r²SCAN run on Sc₂AlN₃ (space group Immm), +1.5% biaxial strain in the (001) plane (remark: without LO-TO splitting) finished: top optical phonon = 625 cm-1
GW (G0W0@PBE) run on SrAl2HfO6 (space group P4/mmm), at 15 GPa finished: calculated band gap = 3.8 eV
LAK run on TaNbW₅Mo (space group R3m) (remark: doubtful) finished: density of states within about 0.2 eV of the Fermi level = 0.356 states/eV per atom
rigid-ion Morse (force field) run on GeSi2O6 (space group C222), -0.5% uniaxial strain along [100] finished: volume = 15 Å³/atom
GGA-PBEsol run on Mo₆SnS₈ Chevrel phase, -0.8% biaxial strain in the (10-10) plane finished: energy relative to the unstrained cell = 1.261 meV/atom, mean in-plane stress, positive in tension = -1.313 GPa
PBE+D3 run on ZnGePAs (space group P3m1), on the lattice of ZnPbPAs finished: density of states within about 0.2 eV of the Fermi level = 0.088 states/eV per atom
r²SCAN run on LaHg₂ (space group P6/mmm), -3% biaxial strain in the (0001) plane finished: volume = 26 Å³/atom; vs experiment: unstrained LaHg2 (P6/mmm): volume 25.83 Å³/atom (diffraction)
GGA-PBEsol run on Ta₂O₅ (space group Pmmn), +1.5% biaxial strain in the (001) plane finished: lattice constant a = 3.903 Å, lattice constant b = 13.21 Å, lattice constant c = 3.859 Å, density = 7.376 g/cm³, mean distance to the nearest neighbour = 1.955 Å, shortest distance from Ta to its first shell of neighbours = 1.929 Å; vs experiment: unstrained Ta2O5 (phase not stated): density 8.2 g/cm³ (printed as specific gravity)
GGA-PBEsol run on GaAlPAs (space group Pmm2), +0.5% biaxial strain in the (001) plane finished: lattice constant a = 3.956 Å, lattice constant b = 3.957 Å, lattice constant c = 16.57 Å, density = 3.890 g/cm³, mean distance to the nearest neighbour = 2.403 Å, shortest distance from P to its first shell of neighbours = 2.384 Å
HSE06@PBE run on InCl, two-dimensional crystal, on the lattice of InBr finished: calculated smallest direct gap = 3.632 eV
PET-OMat-S (machine-learned potential) run on ZrSeTe, two-dimensional crystal, -0.8% uniaxial strain in its plane, at right angles to a shortest lattice vector finished: energy relative to the unstrained cell = 0.402 meV/atom, uniaxial stress, positive in tension = -0.365 N/m
GGA-PBEsol run on Sn₂RuTaO₆ (space group Pmm2) finished: energy of formation = -1.6 eV/atom
MACE-MPA-0 (machine-learned potential) run on Mg₂Mn₃AlSe₈ (space group R3̄m), +2% biaxial strain in the (11-20) plane finished: volume = 24 Å³/atom
TPSS run on rutile TiO₂, +1% biaxial strain in the (001) plane (remark: without LO-TO splitting) finished: top optical phonon = 775 cm-1; vs experiment: unstrained TiO2 (P42/mnm): highest zone-centre phonon 828 cm⁻¹ (300 K, polarised Raman)
MACE-MPA-0+D3(BJ) (machine-learned potential) run on Mg₄ZrTiO₈ (space group C2/m), +1.5% uniaxial strain along [001] finished: volume = 11 Å³/atom
GGA-PBEsol run on Pb₂ZnTe₃ (space group I4̄m2) finished: energy of formation = -0.1 eV/atom
LDA (VWN) run on 2H-WS₂ (space group P6₃/mmc), +3% biaxial strain in the (0001) plane, other dimensions held finished: mean electron mass = 0.43 m_e
GGA-PBEsol run on MgCdGeSiO6 (space group R3), -1.5% biaxial strain in the (0001) plane finished: energy relative to the unstrained cell = 6.926 meV/atom, mean in-plane stress, positive in tension = -7.125 GPa
GGA-PBE run on BaAl₂ZrO₆ (space group P4/mmm) (remark: doubtful: it includes the strain energy of another functional's geometry) finished: energy of formation = -2.8 eV/atom
GFN1-xTB (tight binding) run on Ga₃AlO₆ (space group Cm), -1.5% biaxial strain in the (010) plane finished: energy relative to the unstrained cell = 3.848 meV/atom, mean in-plane stress, positive in tension = -3.768 GPa
GGA-PBE run on Zr₃S₄ (space group Cmmm), +3% biaxial strain in the (100) plane, other dimensions held finished: density of states within about 0.2 eV of the Fermi level = 0.528 states/eV per atom, mean in-plane stress, positive in tension = 5.897 GPa
PBE+D3(BJ) run on GaAlO₃ (space group R32), R32 order with 12% unlike pairs (remark: doubtful: it includes the strain energy of another functional's geometry) finished: energy relative to the R-3 order = 8.603 meV/atom
LAK run on MoWS₄, two-dimensional crystal, +1.5% uniaxial strain in its plane, at right angles to a shortest lattice vector finished: hole mass (harmonic mean over directions) = 2.454 m_e
GGA-PBE run on CsSn (space group Cmcm) finished: calculated band gap = 0.0 eV
rVV10 run on NbW₃Se₈ (space group P6̄m2), +2% biaxial strain in the (0001) plane finished: lowest optical phonon at the zone centre (negative if imaginary) = 13.50 cm⁻¹
PET-MAD-S 1.6 (machine-learned potential) run on Al₅InGa₂Sb₂As₆ (space group Pm) finished: shear modulus (Hill average) = 34.56 GPa, Young's modulus (Hill average) = 87.20 GPa, Poisson's ratio (Hill average) = 0.261, Vickers hardness (empirical estimate) = 5.219 GPa, longitudinal speed of sound in a polycrystal = 4.886 km/s, transverse speed of sound in a polycrystal = 2.777 km/s
PBE+D3(BJ) run on NiSbTe₄ (space group P2/m) finished: volume = 26 Å³/atom
r²SCAN run on Cd2SbVAs4 (space group Pmm2) finished: density = 5.360 g/cm³, mean distance to the nearest neighbour = 2.502 Å, lattice constant a = 4.189 Å, lattice constant b = 8.681 Å, lattice constant c = 5.941 Å, mean distance from the V site to its 4 nearest neighbours = 2.348 Å
GGA-PBE run on TiPbCSn (space group P3m1) finished: energy of formation = 0.8 eV/atom
LDA run on La₂FeMnO₆ (space group Fm3̄m) finished: bulk modulus = 176 GPa
SevenNet-0 (machine-learned potential) run on SrAl₂ZrO₆ (space group R32) finished: energy of formation = -3.0 eV/atom
GGA-PBEsol run on Zn₂BVO₆ (space group R3) finished: mean electron mass = 1.57 m_e